Computed values

compound; symmetry; case; functional; remark; result; measured
Cs2NaIrCl6; Fm-3m; +1.6% [110] uniaxial strain, lateral dimensions fixed; r2SCAN+D3(BJ); -; static dielectric constant 6; -
GeSi2; I-4m2; -2.4% uniaxial strain parallel to [001]; HLE16; -; calculated direct band gap 1.032 eV; -
Ti2MoGa; P4/mmm; -; r2SCAN+SOC; -; "electronic density of states near the Fermi level (within about 0.2 eV) 0.614 states/eV per atom; mean Fermi velocity ⟨vF⟩ 3.824 10⁵ m/s"; -
HfTa2NbC4; P4/mmm; -; SevenNet-l3i5 (machine-learned potential); -; average volume per atom 12 Å3/atom; -
fcc ruthenium; -; -; PET-OMAD-S (machine-learned potential); -; K0 327 GPa; Ru (hcp, P63/mmc): bulk modulus 320.8 GPa
BaMgSi; Pnma; -; PET-OMAD-S (machine-learned potential); -; K0 36 GPa; -
CsRb2K3TeS2Se3; P1; -; PET-MAD-S 1.6 (machine-learned potential); -; "polycrystalline transverse sound velocity 1.633 km s⁻¹; θD from the mean sound velocity 161.0 K"; -
beta-SrBr2; Fm-3m; -; PBEsol; -; "lattice thermal conductivity at room temperature, averaged over x, y and z 1.576 W/m-K; orientation-averaged phonon thermal conductivity at room temperature for isotopically pure material 1.578 W/m-K"; -
tetragonal silver indium selenide; -; -1.5% uniaxial strain parallel to [110]; HSE06; -; average volume per atom 28 Å3/atom; unstrained AgInSe2 (I-42d): volume 27.27 Å³/atom (diffraction)
γ′-Ni3Al; Pm-3m; +2% uniaxial strain along [001], other dimensions held; r2SCAN; without LO-TO splitting; ω_max(Γ) 334 cm^-1; -
In3GaSe2S2; R3m; -; HSE06+D3(BJ); -; calculated direct band gap 1.494 eV; -
CuYGe; P6_3mc; -; PET-OMAD-S (machine-learned potential); without LO-TO splitting; ω_max(Γ) 229 cm^-1; -
ferroelectric lithium tantalate; -; -3% uniaxial strain parallel to [0001]; PET-OMat-S (machine-learned potential); -; average volume per atom 11 Å3/atom; unstrained LiTaO3 (R3c): volume 10.57 Å³/atom (293 K, diffraction)
YGdAl4; F-43m; -; HSE06; -; total magnetic moment per atom 1.3 μ_B/atom; -
MgTe; Pmmn; -; PBEsol; -; lowest optical-branch frequency at the BZ center (negative for an imaginary mode) 26.27 cm^-1; -
K2HfTeO6; Fm-3m; +2.4% uniaxial strain parallel to [001]; PBEsol; -; "lowest optical-branch frequency at the BZ center (negative for an imaginary mode) 113.0 cm^-1; average high-frequency dielectric constant 4.284; long-wavelength refractive index n∞ averaged over polarisation directions 2.070; optical birefringence (extraordinary minus ordinary) 0.011"; -